Simulation summary

SrSiF in R-3m by r2SCAN → ρ 3.715 g/cm³, mean NN distance 2.475 angstrom, lattice parameter a 3.997 angstrom, unit cell dimension c 26.11 angstrom, mean first-shell distance at the Si site 2.463 angstrom
Li2CdSnS3Se in Cm by PBEsol+D3 → ΔEf -0.9 eV/atom
In3GaAsP3 in Pm by HSE06 → volume per atom 25 A^3/atom
Sc2HfS4 in Cmmm by PBEsol → volume per atom 19 A^3/atom
α-GeTe by r2SCAN → volume per atom 28 A^3/atom; vs experiment: GeTe (Fm-3m): volume 27.16 Å³/atom (diffraction)
Li2ZnSiTe4 in I-42m by PBEsol (remark: without LO-TO splitting) → highest phonon wavenumber at q = 0 (without LO–TO splitting) 381 1/cm
ZrAl2 in P6/mmm by LDA (remark: doubtful) → average Fermi velocity 6.361 10⁵ m/s
Po3SeS5 in P1 by PET-MAD-S 1.6+D3(BJ) (machine-learned potential) → Voigt–Reuss–Hill shear modulus 12.71 GPa, polycrystalline Young's modulus (Hill) 32.94 GPa, frequency of the highest optical mode at Γ in the computed cell 425.9 1/cm, formation energy referenced to the C2/m phases of PoSe2 and PoS2 4.373 meV per atom, polycrystalline Poisson's ratio ν (Hill average) 0.296, longitudinal sound velocity vl (polycrystalline) 2.738 km s⁻¹
Sc2HfAu in P4/mmm, on the lattice of Sc2HfCu by HSE06 → density of states within about 0.2 eV of the Fermi energy 0.778 states/eV per atom, average Fermi velocity 3.293 10⁵ m/s
Ca2MgTe3 in P-3m1 by evGW0@r2SCAN → calculated band-gap energy 3.2 eV
Cr2Mn3Al in P4/mmm, +1.5% biaxial strain parallel to (001) by MS-B86bl → volume per atom 11 A^3/atom
SrCa3Ag6Ga2 in R3m by PBEsol → calculated band-gap energy 0.0 eV
Cs2ZrBr6 in P-3m1 by PET-OMAD-S (machine-learned potential) → elastic constant C44 2.98 GPa, frequency of the highest optical mode at Γ in the computed cell 220.4 1/cm, polycrystalline Poisson's ratio ν (Hill average) 0.284, longitudinal sound velocity vl (polycrystalline) 2.077 km s⁻¹, shear sound speed (polycrystalline) 1.141 km s⁻¹, θD from elastic constants 116.3 K
HfSnSe2Te2 in P-3m1, uniaxial strain ε = -1.2% along [0001] by r2SCAN+D3(BJ) → calculated band-gap energy 0.0 eV
Ag2TiSe3 in Imm2 by r2SCAN → lattice parameter a 4.181 angstrom, b-axis lattice constant 12.27 angstrom, unit cell dimension c 6.074 angstrom, ρ 5.336 g/cm³, mean NN distance 2.465 angstrom
InB4N3P2 in Imm2 by optB88-vdW → ΔEf 0.0 eV/atom
InAl2PAs2 in Imm2, at 0.5 GPa by DSH → calculated minimum direct band gap 2.471 eV
3R-MoS2 in R3m, uniaxial strain ε = +2% along [1-100] by r2SCAN+D3(BJ) → strain energy 4.598 meV per atom, uniaxial tensile stress (negative in compression) 4.092 GPa
epsilon-TiO, -2.4% biaxial strain parallel to (10-10) by PET-MAD-S 1.6 (machine-learned potential) → volume per atom 10 A^3/atom; vs experiment: unstrained TiO (Fm-3m): volume 9.11 Å³/atom (diffraction)
Mg5ZnTe3Se3 in R3 by GLLB-SC → electron effective mass m* 0.22 mₑ
Ti4AuC2S in P-6m2 by HSE06 (remark: doubtful: it includes the strain energy of another functional's geometry) → ΔEf -1.1 eV/atom
Al6Si5 in R-3c, -0.8% biaxial strain parallel to (0001) by r2SCAN (remark: without LO-TO splitting) → highest phonon wavenumber at q = 0 (without LO–TO splitting) 434 1/cm
LaCo4Ga in Cmmm by SevenNet-l3i5 (machine-learned potential) (remark: doubtful: it relaxed to a cell whose proportions differ from the given one's by over 8%) → frequency of the highest optical mode at Γ in the computed cell 249.6 1/cm
C2BiO3 in C2/m by LDA (remark: doubtful: it includes the strain energy of another functional's geometry) → ΔEf -1.0 eV/atom